Calculated properties

Formula, Space group, System, experiment, Method, Remark, Volume [Å³/atom]
Rh8Ni, I4/mmm, at 4 GPa, -, PBEsol, -, 13.0
monoclinic NaPb2S4Y, "P2/m, No. 10", -, -, SCAN+rVV10, -, 24.0
tetragonal Cu2Se4Sr, "I41/a, No. 88", +1.2% (001) biaxial strain, -, PET-OMat-S (machine-learned potential), -, 26.0
hexagonal PoTi, "P63/mmc, No. 194", -, volume 22.66 Å³/atom (diffraction), r²SCAN, -, 23.6
spinel MgV2O4, Fd-3m, -, volume 10.66 Å³/atom (diffraction), PET-OMat-S (machine-learned potential), not the ground state, 11.3
C16H4F6P2Se2, P-1, -, -, HSE06+D3(BJ), -, 12.8
rhombohedral Co9Hf2Ta, "R-3m, No. 166", -, -, PBEsol, -, 12.1
tetragonal C5Nb4Ta, "I4/m, No. 87", -, -, PET-OMat-S (machine-learned potential), -, 11.4
trigonal KNaRbSb, "P-3m1, No. 164", -, -, SCAN, -, 39.2
hexagonal Li3N, "P6/mmm, No. 191", -, volume 11.36 Å³/atom (diffraction), PET-OMat-S (machine-learned potential), -, 11.1
tetragonal AgPdTi8Zn2, "I4/mmm, No. 139", uniaxial strain ε = +0.5% along [001], -, PBEsol, -, 15.9
hexagonal Ag2Ba, "P6/mmm, No. 191", -, Ag2Ba (Imma): volume 28.16 Å³/atom (diffraction), PBEsol, -, 28.4